Calculated properties

cubic double perovskite Ba2MgWO6 | r2SCAN | unit-cell parameter a: 8.109 angstrom; vs measured: a = 8.099 Å (powder X-ray diffraction)
iron pyrite (FeS2) | HSE06 | formation enthalpy: -0.43 eV atom⁻¹; vs measured: formation enthalpy -178.2 kJ/mol
Pt5Se4 in P21/c | MACE-MPA-0 (a learned potential that was trained on PBE), at its own relaxed structure and not DFT's | formation enthalpy: -0.31 eV atom⁻¹; vs measured: formation enthalpy -63.4 kcal/mol (298 K)
In1 K1 O6 Te2 in Pnma, no. 62 | HSE06 | cell volume per atom: 16.7 Å3/atom; vs measured: volume 16.01 Å³/atom (298 K, diffraction)